Formula	Symmetry	System	Theory	Remark	Result	expt.
zinc blende GaSb	F-43m, No. 216	-	DFT (PBEsol)	-	GH 29.85 GPa; Young's modulus (Voigt–Reuss–Hill average) 74.92 GPa; elastic stiffness coefficient c11 78.94 GPa; elastic stiffness coefficient c12 36.98 GPa; elastic stiffness coefficient c44 37.81 GPa; VRH Poisson's ratio 0.255	shear modulus 34.2 GPa (isotropic average of measured elastic constants), Young's modulus 76 GPa (sphalerite), C11 88.39 GPa (298 K, ultrasonic wave velocities), C12 40.26 GPa (zincblende, 298 K), C44 43.3 GPa (cubic, 298 K), Poisson's ratio 0.3 (sphalerite)
ordered InAs0.25P0.25Sb0.5	Pc, No. 7	2:2 superlattice	SevenNet-0 (machine-learned potential)	-	GH 12.03 GPa; Young's modulus (Voigt–Reuss–Hill average) 32.67 GPa; VRH Poisson's ratio 0.358; HV (empirical estimate) 1.816 GPa; polycrystalline longitudinal elastic wave velocity vl 3.228 km s⁻¹; shear sound speed (polycrystalline) 1.518 km s⁻¹	-
ScNbRuFe	P4mm, No. 99	-	SevenNet-l3i5 (machine-learned potential)	-	GH 36.68 GPa; Young's modulus (Voigt–Reuss–Hill average) 101.7 GPa; elastic stiffness coefficient c11 242.5 GPa; elastic stiffness coefficient c12 141.4 GPa; elastic stiffness coefficient c13 124.8 GPa; elastic stiffness coefficient c33 147.3 GPa	-
ScTaO4	Cmmm, No. 65	-	MACE-MPA-0 (machine-learned potential)	-	GH 89.82 GPa; Young's modulus (Voigt–Reuss–Hill average) 232.3 GPa; ω_max(Γ) of the simulation cell 774.5 cm^-1; VRH Poisson's ratio 0.293; polycrystalline longitudinal elastic wave velocity vl 6.824 km s⁻¹; shear sound speed (polycrystalline) 3.691 km s⁻¹	-
Zr2TaNbC2N2	Pc	2 + 2 superlattice	PET-OMat-S (machine-learned potential)	-	GH 147.5 GPa; Young's modulus (Voigt–Reuss–Hill average) 371.1 GPa; VRH Poisson's ratio 0.258; polycrystalline longitudinal elastic wave velocity vl 7.117 km s⁻¹; shear sound speed (polycrystalline) 4.064 km s⁻¹; ΘD (elastic) 590.3 K	-
Fe2PtB3	Cmcm	-	MACE-MPA-0 (machine-learned potential)	not the ground state; doubtful: it relaxed to a cell whose proportions differ from the given one's by over 8%	GH 32.32 GPa; Young's modulus (Voigt–Reuss–Hill average) 92.83 GPa; ω_max(Γ) of the simulation cell 738.6 cm^-1	-
Co4AgAuZn2	P2_1/m, No. 11	2:2 superlattice	PET-OMat-S (machine-learned potential)	-	GH 43.15 GPa; Young's modulus (Voigt–Reuss–Hill average) 117.1 GPa	-
ordered Ta0.5Nb0.5C	P321, No. 150	-	PET-MAD-S 1.6 (machine-learned potential)	-	GH 144.4 GPa; Young's modulus (Voigt–Reuss–Hill average) 366.7 GPa; elastic stiffness coefficient c11 422.8 GPa; elastic stiffness coefficient c12 206.2 GPa; elastic stiffness coefficient c13 131.3 GPa; elastic stiffness coefficient c33 618.5 GPa	-